Calculated properties

Q: What does DFT (LDA) give for CoSi2 (I4/mmm) (remark: doubtful: it includes the strain energy of another functional's geometry)?
A: The formation energy is -0.20 eV/atom.
Experiment gives CoSi2 (CaF2 type, Fm-3m) a formation enthalpy of -23.6 kcal/mol (298 K).

Q: What does DFT-PBE give for SnC2Si9 (P3) ((0001) biaxial strain, ε = +2%)?
A: The lattice constant a is 6.455 Å, the lattice constant c is 6.012 Å, the density is 3.028 g/cm³, the mean distance to the nearest neighbour is 2.039 Å, the shortest distance from Si to its first shell of neighbours is 1.928 Å and the longest distance from Si to its first shell of neighbours is 2.438 Å.

Q: What does EAM (force field) give for CoTa2 (Fm-3m)?
A: The volume is 16.9 Å³/atom.
In the lab, CoTa2 (I4/mcm) shows a volume of 15.49 Å³/atom (diffraction).

Q: What does LDA+U give for KCuO (I4/mmm)?
A: The volume is 18.2 Å³/atom.
In experiments on it, the volume is 19.82 Å³/atom (diffraction).